Computed values

r2SCAN gives a (10-10) slab of Ag3Au2Y3 (P-62m) (12.8 Å slab) a calculated band gap of 0.00 eV.

PBEsol gives a (100) slab of In3YMg2 (Cmmm) (4.5 Å slab) a calculated band gap of 0.00 eV.

HSEsol gives the (10-10) surface of Ca2CdO3 (P-3m1) (8.8 Å film) a calculated band gap of 1.80 eV.

HSE03 gives a (001) film of MgV5Ru6 (about 13 Å thick ({110} on the underlying cubic axes), with Os for the outermost Ru) a calculated band gap of 0.00 eV.

sX-LDA gives a (100) slab of Ga2In3P5 (I-4m2) (6.0 Å slab) a calculated band gap of 0.72 eV.

LDA predicts that a (11-20) slab of AlFeMnMoV (R3m) (8.1 Å slab) has a calculated band gap of 0.00 eV.

SG4 gives a (11-20)-oriented slab of Y3C2 (around 7 angstroms thick, outermost yttrium swapped out for scandium) a calculated band gap of 0.00 eV.

Experiment gives bulk MnGe (P213) a band gap of 0 eV (a metal, no gap). PBEsol+DMFT gives the (10-10) surface of MnGe (P6/mmm) (7.2 Å film) a calculated band gap of 0.00 eV.